Simulation summary

monoclinic Al<sub>3</sub>Ga<sub>2</sub>InSb<sub>6</sub> (space group C2, no. 5)
functional: PET-OMat-S+D3(BJ) (machine-learned potential)
aggregate compressional wave velocity V<sub>P</sub>: 4.176 km/s
polycrystalline shear wave velocity: 2.313 km/s
θ<sub>D</sub>^el: 247.1 K

orthorhombic Ni<sub>2</sub>GeSi(010) slab (space group Pmc2<sub>1</sub>, no. 26), d<sub>slab</sub> = 5.7 Å
functional: MACE-MPA-0 (machine-learned potential)
specific surface energy: 1.85 J/m²

β-V2O5 (space group P21/m), sheet, 1 layer
functional: PBE+D3(BJ)
calculated minimum direct energy gap: 1.838 eV
experiment: bulk V2O5 (Pmmn): smallest direct gap 2.3 eV (powder, diffuse reflectance)

rhombohedral BiNaAsBr (space group R3m, no. 160), nanosheet, 1 layer thick
functional: DFT (LDA)
remark: doubtful: it includes the strain energy of another functional's geometry
heat of formation: -0.54 eV per atom

rhombohedral Ge<sub>3</sub>Si<sub>3</sub>N<sub>8</sub> (space group R3, no. 146), substitutional C impurity at the N site (C<sub>N</sub>) (next to 3 Si), substitution level 1/16
functional: DFT-PBEsol
cell parameter a: 9.465 angstrom
c-axis lattice parameter: 5.717 angstrom
average distance from the impurity site to the 3 nearest atoms: 1.865 angstrom
volumetric strain based on volume per atom: 1.159 %

trigonal In<sub>2</sub>SeS (space group P-3m1, no. 164)
functional: r²SCAN+D3(BJ)
calculated minimum direct energy gap: 0.982 eV

alpha-tungsten diphosphide(100) slab, d<sub>slab</sub> = 11.1 Å
functional: DFT-PBEsol
work function φ: 4.72 eV

orthorhombic Zr<sub>2</sub>SnBaO<sub>6</sub> (space group Pmm2, no. 25), substitutional Au impurity at the Sn site (Au<sub>Sn</sub>), substitution level 1/4
functional: AM05
total spin magnetic moment of the cell: 0.998 μ_B
maximum local spin moment: 0.238 μ_B

germanium carbide (GeC), nanosheet
functional: HSE06+D3(BJ)
ionization energy: 5.26 eV

PdCo, (001) thin film, parent-cubic {311} orientation, thickness of about 9 Å, with replacement of the outermost palladium by iridium
functional: DFT-PBE
DOS within ~0.2 eV of E<sub>F</sub>: 1.366 states/eV per atom
DOS spin polarization near E<sub>F</sub>: -41.44 %
maximum local spin moment: 1.872 μ_B

monoclinic Bi<sub>4</sub>S<sub>3</sub>Te<sub>3</sub> (space group Cm, no. 8), nanosheet, 1 layer thick
functional: DFT (LDA)
remark: doubtful
ionization energy: 5.48 eV

trigonal AlNbTiC(11-20) slab (space group P-3m1, no. 164), d<sub>slab</sub> = 7.7 Å
functional: DFT-PBEsol
work function φ: 3.46 eV